Simulation summary

At the PET-MAD-S 1.6 (machine-learned potential) level, ordered AlAs0.4P0.6 (space group R3m) shows an atomic volume of 21.5 Å3/atom.
According to LDA, Sc3AlAsS3 (space group Immm) has an atomic volume of 17.3 Å3/atom.
At the r²SCAN level, MgGa2GeN4 (space group I-4) shows an atomic volume of 11.5 Å3/atom.
At the r²SCAN level, Al2BPAs2 (space group P3m1) (at 6 GPa) shows an atomic volume of 18.0 Å3/atom.
According to TM, RuIrGa2 (space group Fm-3m) has an atomic volume of 13.5 Å3/atom.
According to HSE12s, moganite (SiO2) ((100) in-plane biaxial strain of +3%) (remark: doubtful) has an atomic volume of 14.0 Å3/atom. As measured, unstrained SiO2 (C2/c) has a volume of 12.67 Å³/atom (298 K, diffraction).
At the PBEsol level, LiLaTe2 (space group P-3m1) shows an atomic volume of 30.2 Å3/atom.
According to HSE06, CoNi3Pt2 (space group P3m1) has an atomic volume of 13.3 Å3/atom.
At the r²SCAN level, TaMo3 (space group Immm) shows an atomic volume of 16.1 Å3/atom.
At the LDA level, SrCdO2 (space group R-3m) shows an atomic volume of 14.1 Å3/atom.
At the r2SCAN+SOC level, RbMgH3 (space group R-3m) shows an atomic volume of 15.1 Å3/atom.
According to r²SCAN, Ba2MgB2O6 (space group R-3m) has an atomic volume of 12.4 Å3/atom. In experiments on it, the volume is 12.38 Å³/atom (diffraction).